DFT results

- InGaB2N4 [I-42m], -0.8% uniaxial deformation along [001]: DFT-HSE06 theoretical band gap E_g 3.37 eV
- Mo3Pb [Pm-3n], on the lattice of Mo3Sn: DFT-HSE06 lowest q = 0 optical phonon frequency ν_opt (minus sign if imaginary) 82.60 1/cm
- MgCdZn3S5 [R3m], +2% (0001) biaxial strain, out-of-plane dimension fixed: DFT-r2SCAN (remark: without LO-TO splitting) ω_max(Γ) 380 1/cm
- Sr2YLaIr [P4/mmm]: AM05 E_form 0.07 eV atom⁻¹
- TiNbRu3Ga [Amm2], -3% uniaxial deformation along [001]: vdW-DF2 density of electronic states g(E) within roughly 0.2 eV on either side of the Fermi level 0.265 states/eV per atom, strain energy per atom 9.312 meV per atom, stress along the uniaxial loading direction (positive for tension) -6.096 GPa
- Si3GeTe4I4 [P1]: r2SCAN+D3(BJ) d_max from I to its first coordination shell 2.529 angstrom
- Sc4Fe3Ru [Im-3m]: PBEsol+SOC total magnetic moment per atom 0.33 μB/atom
- TaAg2Cu3 [P4mm], at 16 GPa: DFT-r2SCAN lowest q = 0 optical phonon frequency ν_opt (minus sign if imaginary) 87.61 1/cm
- ScCdPd4 [F-43m]: DFT-PBEsol E_form -0.54 eV atom⁻¹
- 1T-tin diselenide [P-3m1], (0001) in-plane biaxial strain of +3%: rev-vdW-DF2 strain energy per atom 13.38 meV per atom, ⟨σ_∥⟩ (tension positive) 2.506 GPa
- β-MoB [Cmcm], +0.8% biaxial strain in the (001) plane: revTPSS density of electronic states g(E) within roughly 0.2 eV on either side of the Fermi level 0.469 states/eV per atom, Fermi velocity averaged over the Fermi surface 5.727 10⁵ m/s
- Rb3TeF [Pm-3m], (001) in-plane biaxial strain of +2%: DFT (LDA) strain energy per atom 3.911 meV per atom, ⟨σ_∥⟩ (tension positive) 1.030 GPa
- LiTiPdAl [F-43m]: AM05 average electron effective mass 2.12 m0
- BaSrSi4 [C2221]: DFT (LDA) E_form -0.43 eV atom⁻¹
- MoAl5 [R-3c]: DFT (LDA) density of electronic states g(E) within roughly 0.4 eV on either side of the Fermi level 0.268 states/eV per atom
- FrFeF6 [R-3m]: DFT-PBEsol elastic tensor component C44 2.53 GPa, Poisson's ratio ν_H in the Hill approximation 0.328, v_L (polycrystal) 2.095 km/s, v_t (polycrystal) 1.060 km/s, θ_D^el 134.8 K
- Ti2Nb3 [R-3m], keeping the Ti2W3 lattice: DFT-HSE06 theoretical band gap E_g 0.00 eV
- Hg4TeSe3 [P-43m]: DFT-PBEsol ρ_calc 8.013 g/cc, average nearest-neighbour interatomic distance 2.685 angstrom, unit-cell parameter a 6.230 angstrom, mean bond length at the Te site for 4-fold coordination 2.780 angstrom, mean bond length at the Se site for 4-fold coordination 2.671 angstrom
- HgZn3S3Se [R3m]: PET-OMAD-S (machine-learned potential) lowest q = 0 optical phonon frequency ν_opt (minus sign if imaginary) 28.68 1/cm
- Sr2RuGa [R3m]: rev-vdW-DF2 V/N 32.6 Å^3/atom
- AlB2-type titanium diboride [P6/mmm]: DFT-r2SCAN unit-cell parameter a 3.025 angstrom, c lattice constant 3.222 angstrom, ρ_calc 4.519 g/cc, average nearest-neighbour interatomic distance 1.956 angstrom, shortest B nearest-neighbour distance 1.747 angstrom, d_max from B to its first coordination shell 1.747 angstrom [observed: a = 3, c = 3.2 Å (hexagonal), density 4.45 g/cm³ (ceramic, commercial tile, bulk density)]
- Cd4Co [I4/m]: DFT (LDA) density of electronic states g(E) within roughly 0.2 eV on either side of the Fermi level 0.493 states/eV per atom
- NaCl-type gallium antimonide: DFT (LDA) E_form 0.01 eV atom⁻¹ [observed: GaSb (F-43m): formation enthalpy -41.8 kJ/mol (298 K)]
- SnGeSi6 [Cm]: DFT-r2SCAN E_form 0.08 eV atom⁻¹
- Cs4ClBr3 [Pm-3m]: DFT-PBEsol static dielectric constant ε_0 6.3
- LaYAuPd [F-43m]: DFT-PBEsol (remark: without LO-TO splitting) ω_max(Γ) 133 1/cm
- 15R-silicon carbide, P = 5 GPa: DFT-PBEsol lowest q = 0 optical phonon frequency ν_opt (minus sign if imaginary) 161.4 1/cm, average high-frequency dielectric constant 7.133, zero-frequency electronic refractive index (directional average) 2.671, birefringence n_∥ − n_⊥ relative to the optic axis 0.052 [observed: SiC (15-layer polytype, R3m): size of the birefringence 0.0474 (doped, at 584 nm, interference fringes in a prism); SiC (15R, R3m) at ambient pressure: electronic permittivity 6.52 (in the basal plane, 300 K), refractive index 2.69 (at 589.5 nm, along c, 300 K)]
- AgRu7 [P4/mmm], keeping the AgCu7 lattice: DFT-PBEsol density of electronic states g(E) within roughly 0.2 eV on either side of the Fermi level 0.832 states/eV per atom
- PtN2O2 [R-3m], (0001) in-plane biaxial strain of +4.5%: HSE06+D3 V/N 14.6 Å^3/atom
- AgBS2 [C2/m], on the lattice of AgBSe2: DFT-r2SCAN density of electronic states g(E) within roughly 0.2 eV on either side of the Fermi level 0.435 states/eV per atom
- Sc3CoRuNi [I4/mmm]: SevenNet-l3i5 (machine-learned potential) E_form -0.54 eV atom⁻¹
- CsYS2 [R-3m]: DFT-r2SCAN E_form -2.16 eV atom⁻¹